How well do first-principles methods describe NaNH2 (Fddd)?

### Density
| source | value | notes |
|---|---|---|
| experiment | 1.39 g/cm³ | orthorhombic |
| experiment | 1.35 g/cm³ | - |
| r2SCAN+D3 | 1.53 g/cm³ | calculated |

### Formation energy
| source | value | notes |
|---|---|---|
| experiment | -123.8 kJ/mol, or -0.3208 eV/atom | formation enthalpy, 298.15 K |
| experiment | -28.4 kcal/mol, or -0.308 eV/atom | formation enthalpy, 298 K |
| experiment | -123.84 kJ/mol, or -0.32088 eV/atom | formation enthalpy, 298 K |
| experiment | -124 kJ/mol, or -0.321 eV/atom | formation enthalpy, rhombic, 298 K |
| r2SCAN+D3 | -0.446 eV/atom | calculated |

### Volume
| source | value | notes |
|---|---|---|
| experiment | 11.79 Å³/atom | diffraction |
| r2SCAN+D3 | 10.58 Å³/atom | calculated |